Computed values

1. tetragonal MnF2 [#137]: r²SCAN+U density 4.39 g/cm³, energy above competing phases 25 meV/atom; vs measured: MnF2 (tetragonal, P42/mnm): density 3980 kg/m³ (298 K)
2. trigonal Na9Ga25N25 [#156], wavelength: 1064, thickness: 10: PBEsol, from the optical spectrum plasma energy of the free electrons 2.48 eV
3. Zr3Ti3PtBi2 [P-62m]: GGA-PBEsol phonon-limited resistivity at 300 K along the best direction 53.14 μΩ cm, ratio of the highest to the lowest resistivity by direction 3.83, phonon-limited resistivity at 77 K by Ziman's formula 19.76 μΩ cm, rise of the phonon-limited resistivity with temperature at 300 K 0.352 % per K, Drude lifetime of the electrons at 300 K 6.2 fs, plasma energy in PBEsol 2.74 eV
4. Ag2HgI4 [I-42m]: HSE06 theoretical band gap 2.09 eV; vs measured: Ag2HgI4 (I-4): band gap 2.45 eV (nanostructure, diffuse reflectance)
5. monoclinic BeGaF5 [#15]: r²SCAN+rVV10 (remark: without LO-TO splitting) highest zone-center phonon 878 cm⁻¹
6. V7CrB8P4 [P-6m2]: r²SCAN+rVV10 volume 9.7 Å³ per atom
7. tetragonal Pd3Se [#121]: r²SCAN+rVV10 spin polarisation of the current, negative for the minority spin 0.0 %, root-mean-square Fermi velocity 2.74 10⁵ m/s, lowest plasma frequency of any direction 1.66 eV, resistivity times mean free path 35.8 10⁻¹⁶ Ω m², resistivity times mean free path, along the best axis 21.9 10⁻¹⁶ Ω m², resistivity times mean free path, along the worst axis 52.5 10⁻¹⁶ Ω m²
8. rhombohedral Hg3(BO3)Cl [#160]: HSE06 theoretical band gap 3.03 eV
9. trigonal Rb2Ge2Si2O7 [#162]: HSE06 theoretical band gap 4.44 eV
10. inverse spinel Zn2SnO4 [#74]: HSE06 complexity factor of the electrons in HSE06 1.0, density-of-states mass of the electrons in HSE06 0.26 mₑ, electron mass in HSE06, in the lightest direction 0.26 mₑ, electron mass in HSE06, in the heaviest direction 0.27 mₑ, assured complexity factor of the electrons in HSE06 1.0, assured density-of-states mass of the electrons in HSE06 0.26 mₑ
11. rhombohedral K2Nb4O11 [#161], window: 120 400: r²SCAN scattering efficiency of the strongest Raman line between 120 and 400 cm⁻¹ 200.2 10⁻⁹ per cm and steradian, scattering efficiency of all the Raman lines between 120 and 400 cm⁻¹, longitudinal ones aside 1157.4 10⁻⁹ per cm and steradian, share of the strongest Raman line between 120 and 400 cm⁻¹ in the spectrum's area 5 %, highest vibration at Γ, without the longitudinal shift 878 cm⁻¹
12. orthorhombic ScOF [#59]: r²SCAN+rVV10 lowest optical vibration at Γ -88 cm⁻¹, highest vibration at Γ, with the longitudinal shift 769 cm⁻¹